Simulation summary

1. MgHg3ZnTe5 in R3m, -2.4% uniaxial strain along [11-20]: MACE-MPA-0 (machine-learned potential) volume 34.8 Å³ per atom
2. Ta3VN2 in P3m1: HSEsol+SOC density of states within about 0.2 eV of the Fermi level 0.360 states/eV per atom
3. potassium cyanide in Pnma, No. 62: r²SCAN volume 39.4 Å³ per atom
4. Bi₄SSe₃Te₂ in R3m, No. 160: EV93 hole mass (harmonic mean over directions) 0.546 m_e
5. L1₂-ordered Pt₃Ag, -0.8% uniaxial strain parallel to [001]: HSE06 lowest optical phonon at the zone centre (negative if imaginary) 123.4 cm⁻¹
6. Rh₂PdAl in I4/mmm, No. 139, lattice fixed to that of Rh₂PdSn: r²SCAN resistivity times mean free path, ρλ (in the basal plane) 9.635 10⁻¹⁶ Ω m², resistivity times mean free path, ρλ (along c) 12.07 10⁻¹⁶ Ω m²
7. Hf₄PtRh in P4/mmm, No. 123: PET-MAD-S 1.6 (machine-learned potential) elastic constant C44 68.52 GPa, Poisson's ratio (Hill average) 0.338, longitudinal speed of sound in a polycrystal 3.646 km/s, transverse speed of sound in a polycrystal 1.804 km/s, elastic Debye temperature 225.9 K
8. GdGeO in C2/m, No. 12, lattice fixed to that of GdSiO: HSE06 magnetic moment 0.00 μB per atom
9. MgHgSi₂P₄ in I-4, No. 82: M05-2X computed smallest direct gap 4.073 eV
10. In3NPAs in Cm: r²SCAN volume 22.6 Å³ per atom
11. WMoPt₂ in Pmmm, No. 47: HSE06 volume 15.0 Å³ per atom
12. MgInZr₈Cu₂ in I4/mmm, No. 139: HISS computed band gap 0.00 eV
13. CaSe₃ in Cmcm, No. 63: HSE06 volume 27.4 Å³ per atom
14. VMoSi₄ in C2/m, No. 12, lattice fixed to that of TaMoSi₄: WC density of states within about 0.2 eV of the Fermi level 0.384 states/eV per atom
15. InCrO2 in R-3m, +1.5% biaxial strain in the (11-20) plane, other dimensions held: MACE-MPA-0 (machine-learned potential) lowest optical phonon at the zone centre (negative if imaginary) -47.59 cm⁻¹
16. In₄P₃Sb in P-43m, No. 215: LDA (remark: doubtful: it includes the strain energy of another functional's geometry) formation energy -0.13 eV per atom
17. Ni₃Pd in I4/mmm, No. 139, lattice fixed to that of Pt₃Pd: BLYP magnetic moment 0.64 μB per atom; vs expt.: unstrained Ni0.75Pd0.25 (alloy, Fm-3m): saturation moment per atom 0.59 μB
18. SrBiAgSe3 in Cmcm: HSE06 computed smallest direct gap 1.892 eV, hole mass (harmonic mean over directions) 0.366 m_e
19. Ag₂CdSnSe₃S in Pm, No. 6: PBEsol bulk modulus 51 GPa
20. Y₂TeH₄ in R-3m, No. 166: LDA hole mass (harmonic mean over directions) 0.099 m_e
21. SrPb₃S₄ in R-3m, No. 166: LDA formation energy -1.19 eV per atom
22. SnSi₇ in Pmm2, No. 25: GW (G0W0@HSE06) computed band gap 0.99 eV
23. Nb₂FeNiSn₂ in I-42d, No. 122: PET-OMat-S (machine-learned potential) bulk modulus 147 GPa
24. MnNiPdO₆ in P312, No. 149: rVV10 formation energy -1.03 eV per atom